Volume: calculated and measured

### V2MoO8 (Cmm2)
| source | value | notes |
|---|---|---|
| DFT (r2SCAN) | 13 Å³/atom | calculated |
| PET-OMat-S (machine-learned potential) | 13.93 Å³/atom | calculated |
| DFT (LDA) | 12.28 Å³/atom | calculated |
| r2SCAN+rVV10 | 12.87 Å³/atom | calculated |
| DFT (PBEsol) | 12.86 Å³/atom | calculated |
| expt. | 13.18 Å³/atom | diffraction |

### KC3O4N5 (P21/c)
| source | value | notes |
|---|---|---|
| DFT (r2SCAN) | 13 Å³/atom | calculated |
| expt. | 12.64 Å³/atom | 170 K, diffraction |

### C7H9N3O2 (P-1)
| source | value | notes |
|---|---|---|
| r2SCAN+rVV10 | 8.94 Å³/atom | calculated |
| expt. | 9.45 Å³/atom | 100 K, diffraction |

### C9H7CrO3 (P-1)
| source | value | notes |
|---|---|---|
| r2SCAN+rVV10 | 10.27 Å³/atom | calculated |
| expt. | 11.06 Å³/atom | 300 K, diffraction |

### C11H4F3NS (P-1)
| source | value | notes |
|---|---|---|
| r2SCAN+rVV10 | 11.07 Å³/atom | calculated |
| expt. | 11.55 Å³/atom | 150 K, diffraction |

### Ba(SCN)2 (C2/c)
| source | value | notes |
|---|---|---|
| PET-OMAD-S (machine-learned potential) | 21.26 Å³/atom | calculated |
| DFT (r2SCAN) | 21.84 Å³/atom | calculated |
| hybrid DFT (HSE06) | 22.47 Å³/atom | calculated |
| DFT (PBEsol) | 20.99 Å³/atom | calculated |
| r2SCAN+rVV10 | 20.8 Å³/atom | calculated |
| expt. | 21.29 Å³/atom | diffraction |

### LuOs3B2 (P6/mmm)
| source | value | notes |
|---|---|---|
| PET-MAD-S 1.6 (machine-learned potential) | 13.07 Å³/atom | calculated |
| DFT (r2SCAN) | 13.1 Å³/atom | calculated |
| CHGNet 0.3.0 (machine-learned potential) | 13.31 Å³/atom | calculated |
| DFT (PBEsol) | 12.95 Å³/atom | calculated |
| DFT (PBE) | 13.31 Å³/atom | calculated |
| expt. | 13.16 Å³/atom | diffraction |

### BaNd2ZnS5 (I4/mcm)
| source | value | notes |
|---|---|---|
| DFT (PBE) | 23.8 Å³/atom | calculated |
| DFT (r2SCAN) | 23.58 Å³/atom | calculated |
| r2SCANh | 23.56 Å³/atom | calculated |
| expt. | 23.24 Å³/atom | diffraction |

### anti-ReO3 Cu3N
| source | value | notes |
|---|---|---|
| hybrid DFT (HSE06) | 13.91 Å³/atom | calculated |
| PBE0 | 13.92 Å³/atom | calculated |
| DFT (r2SCAN) | 13.58 Å³/atom | calculated |
| DFT (PBEsol) | 13.39 Å³/atom | calculated |
| DFT (LDA) | 13.01 Å³/atom | calculated |
| expt. | 13.87 Å³/atom | diffraction |

### SmOCl (P4/nmm)
| source | value | notes |
|---|---|---|
| r2SCAN+rVV10 | 17.58 Å³/atom | calculated |
| DFT (PBEsol) | 17.16 Å³/atom | calculated |
| DFT (r2SCAN) | 17.85 Å³/atom | calculated |
| DFT (PBE) | 18.22 Å³/atom | calculated |
| SevenNet-0 (machine-learned potential) | 18.31 Å³/atom | calculated |
| expt. | 17.76 Å³/atom | diffraction |

### P3N3Br3F3 (Cmc21)
| source | value | notes |
|---|---|---|
| r2SCAN+D4 | 20.13 Å³/atom | calculated |
| r2SCAN+rVV10 | 19.69 Å³/atom | calculated |
| expt. | 21.12 Å³/atom | diffraction |

### KNaLaNbO5 (P4/nmm)
| source | value | notes |
|---|---|---|
| the RPA on the volume (on PBEsol's orbitals) | 15.42 Å³/atom | calculated |
| hybrid DFT (HSE06) | 15.48 Å³/atom | calculated |
| DFT (r2SCAN) | 15.43 Å³/atom | calculated |
| r2SCAN+rVV10 | 15.22 Å³/atom | calculated |
| DFT (PBEsol) | 15.24 Å³/atom | calculated |
| expt. | 15.55 Å³/atom | diffraction |

### CH3CeO7S (P43)
| source | value | notes |
|---|---|---|
| r2SCAN+U | 11.04 Å³/atom | calculated |
| expt. | 11.09 Å³/atom | 296 K, diffraction |

### MgAlF5·2H2O (Imma)
| source | value | notes |
|---|---|---|
| r2SCAN+rVV10 | 9.04 Å³/atom | calculated |
| DFT (r2SCAN) | 9.16 Å³/atom | calculated |
| expt. | 9.32 Å³/atom | diffraction |

### CaMnSn (P4/nmm)
| source | value | notes |
|---|---|---|
| DFT (PBEsol) | 23.46 Å³/atom | calculated |
| DFT (r2SCAN) | 25.14 Å³/atom | calculated |
| DFT (PBE) | 24.7 Å³/atom | calculated |
| r2SCAN+rVV10 | 24.78 Å³/atom | calculated |
| hybrid DFT (HSE06) | 25.99 Å³/atom | calculated |
| expt. | 25.13 Å³/atom | diffraction |

### C18H12ClN3O3 (P-1)
| source | value | notes |
|---|---|---|
| r2SCAN+D3(BJ)-ATM | 10.02 Å³/atom | calculated |
| SevenNet-0+D3(BJ) (machine-learned potential) | 9.823 Å³/atom | calculated |
| rVV10 | 9.896 Å³/atom | calculated |
| HSE06+D3 | 10.25 Å³/atom | calculated |
| vdW-DF2 | 10.4 Å³/atom | calculated |
| expt. | 10.51 Å³/atom | 293 K, diffraction |